At the DFT (r2SCAN) level, MnCo2AuN (space group #123) shows an average DOS within approximately ±0.2 eV of the Fermi level of 0.484 states/eV per atom, a degree of spin polarisation around E_F of -56.49 % and a largest atomic spin magnetic moment of 3.378 Bohr magnetons.
At the HISS level, NbPt (space group P2/m) shows an average DOS within approximately ±0.2 eV of the Fermi level of 0.320 states/eV per atom.
According to hybrid DFT (HSE06), Sc3CoIn2 (space group #123) (ε_biax = +2.4% in the (110) plane, all other strains zero) has an average DOS within approximately ±0.2 eV of the Fermi level of 0.274 states/eV per atom, a degree of spin polarisation around E_F of 6.84 %, a largest atomic spin magnetic moment of 1.843 Bohr magnetons and an avg. in-plane stress (+ = tension) of 3.951 GPa.
According to DFT (LDA), ZrNiSi (space group #186) (in the TiNiSi lattice) has an average DOS within approximately ±0.2 eV of the Fermi level of 0.249 states/eV per atom.
According to DFT-PBEsol, MnCu2Al Heusler alloy (space group #225) has an average DOS within approximately ±0.2 eV of the Fermi level of 0.340 states/eV per atom, a Fermi-surface average of v_F of 7.346 10⁵ m/s, a degree of spin polarisation around E_F of -1.03 % and a largest atomic spin magnetic moment of 3.321 Bohr magnetons. Measurements on it find an ordered moment of 3.7 μB (for Mn, 77 K, neutron diffraction).
According to r²SCAN+SOC, InTe-II has an average DOS within approximately ±0.2 eV of the Fermi level of 0.490 states/eV per atom and a Fermi-surface average of v_F of 9.211 10⁵ m/s.
According to HSE06+D3(BJ), NiSe2 (space group #164) (biaxial ε_∥ = -2.4%, (0001) plane) has an average DOS within approximately ±0.2 eV of the Fermi level of 0.332 states/eV per atom, a Fermi-surface average of v_F of 5.913 10⁵ m/s, a strain energy E_s of 13.44 meV/atom and an avg. in-plane stress (+ = tension) of -5.468 GPa.
At the LDA+SOC level, WSe4 (space group #124) (remark: doubtful) shows an average DOS within approximately ±0.2 eV of the Fermi level of 0.512 states/eV per atom.
According to MS0, BaAuCd3 (space group #107) has an average DOS within approximately ±0.2 eV of the Fermi level of 0.583 states/eV per atom.
At the DFT (r2SCAN) level, SrIrGe2 (space group #166) (biaxial ε_∥ = +0.75%, (0001) plane) shows an average DOS within approximately ±0.2 eV of the Fermi level of 0.586 states/eV per atom, a Fermi-surface average of v_F of 4.227 10⁵ m/s, a strain energy E_s of 1.526 meV/atom and an avg. in-plane stress (+ = tension) of 1.715 GPa.
According to HSEsol, Ti4Fe (space group #87) has an average DOS within approximately ±0.2 eV of the Fermi level of 0.835 states/eV per atom.
At the DFT (LDA) level, Ti2TaVGe2 (space group #115) (in the Ti2ZrVGe2 lattice) shows an average DOS within approximately ±0.2 eV of the Fermi level of 0.555 states/eV per atom.
According to hybrid DFT (HSE06), ReB2-type RuB2 (-1% strain applied along the [0001] axis) has an average DOS within approximately ±0.2 eV of the Fermi level of 0.189 states/eV per atom, a strain energy E_s of 2.352 meV/atom and a uniaxial normal stress (compression negative) of -9.026 GPa.
At the DFT (r2SCAN) level, RhPt4Al5 (space group P4/m) (remark: doubtful) shows an average DOS within approximately ±0.2 eV of the Fermi level of 0.297 states/eV per atom.
According to DFT-PBEsol, SnGe4C (space group I-4m2) (+1.5% biaxial strain in the (001) plane) (remark: doubtful: the average over energy may be far from the value at the Fermi level itself, and can even change the other way) has an average DOS within approximately ±0.2 eV of the Fermi level of 0.245 states/eV per atom.
According to rMS-RPBEl, Hf4CoAg (space group #123) has an average DOS within approximately ±0.2 eV of the Fermi level of 0.593 states/eV per atom, a degree of spin polarisation around E_F of 0.23 % and a largest atomic spin magnetic moment of 1.249 Bohr magnetons.
At the optB88-vdW level, MoRu2 (space group #139) shows an average DOS within approximately ±0.2 eV of the Fermi level of 1.293 states/eV per atom and a Fermi-surface average of v_F of 4.289 10⁵ m/s.
According to DFT-PBEsol, ordered Sn2.5Ge1.5C (space group #8) has an average DOS within approximately ±0.2 eV of the Fermi level of 0.079 states/eV per atom.
According to HSE03, Nb2Ru2CN2 (space group #44) has an average DOS within approximately ±0.2 eV of the Fermi level of 0.236 states/eV per atom.
At the mBEEF level, ordered Hf0.75Ti0.25Ir (space group #44) (biaxial ε_∥ = -1%, (100) plane) shows an average DOS within approximately ±0.2 eV of the Fermi level of 0.615 states/eV per atom, a strain energy E_s of 4.708 meV/atom and an avg. in-plane stress (+ = tension) of -4.502 GPa.
At the hybrid DFT (HSE06) level, TiPd2 (space group Immm) shows an average DOS within approximately ±0.2 eV of the Fermi level of 0.338 states/eV per atom and a Fermi-surface average of v_F of 5.445 10⁵ m/s.
At the rev-vdW-DF2 level, Nb2S (space group #129) shows an average DOS within approximately ±0.2 eV of the Fermi level of 0.648 states/eV per atom.
At the MS-PBEl level, GaAsSiO (space group #129) shows an average DOS within approximately ±0.2 eV of the Fermi level of 0.276 states/eV per atom.
At the PBEsol+SOC level, CoNi2Ga (space group P4/mmm) (-2% uniaxial strain along [001]) shows an average DOS within approximately ±0.2 eV of the Fermi level of 1.243 states/eV per atom, a largest atomic spin magnetic moment of 1.351 Bohr magnetons and a magnitude of the largest atomic orbital magnetic moment of 0.108 Bohr magnetons.
According to AM05, MgHfRuRh (space group F-43m) has an average DOS within approximately ±0.2 eV of the Fermi level of 0.564 states/eV per atom and a Fermi-surface average of v_F of 5.427 10⁵ m/s.
According to DFT (r2SCAN), BaZnNiGa (space group #160) has an average DOS within approximately ±0.2 eV of the Fermi level of 0.602 states/eV per atom, a Fermi-surface average of v_F of 4.314 10⁵ m/s, a polarization-averaged intraband plasma energy of 4.227 eV, a Drude ħω_p (ab-plane component) of 4.937 eV, an ω_p ∥ c of 2.203 eV and a mean ρ_0 × λ over crystal directions of 16.41 10⁻¹⁶ Ω m².
According to optB86b-vdW, Zr2SbS (space group #160) has an average DOS within approximately ±0.2 eV of the Fermi level of 0.602 states/eV per atom and a Fermi-surface average of v_F of 4.810 10⁵ m/s.
According to hybrid DFT (HSE06), YTiB4 (space group #71) (in the YZrB4 lattice) has an average DOS within approximately ±0.2 eV of the Fermi level of 0.202 states/eV per atom.
At the DFT-PBEsol level, Hf3Ru2Ni (space group #123) shows an average DOS within approximately ±0.2 eV of the Fermi level of 0.680 states/eV per atom, a VRH shear modulus G of 78.09 GPa, a VRH Young's modulus of 206.4 GPa, a C11 of 327.1 GPa, a C12 of 127.2 GPa and a C13 of 140.4 GPa.
At the HSE03+SOC level, YAgAl (space group P-62m) (on the lattice of YCuAl) shows an average DOS within approximately ±0.2 eV of the Fermi level of 0.359 states/eV per atom.
At the DFT-PBEsol level, NiSnSb (space group #31) shows an average DOS within approximately ±0.2 eV of the Fermi level of 0.313 states/eV per atom, a polarization-averaged intraband plasma energy of 4.785 eV and a mean ρ_0 × λ over crystal directions of 17.12 10⁻¹⁶ Ω m².
At the mBEEF level, VPd2 (space group #71) (-2.4% axial strain along [001] at fixed cross-section) shows an average DOS within approximately ±0.2 eV of the Fermi level of 0.797 states/eV per atom, a Fermi-surface average of v_F of 4.100 10⁵ m/s, a strain energy E_s of 8.928 meV/atom and a uniaxial normal stress (compression negative) of -8.209 GPa.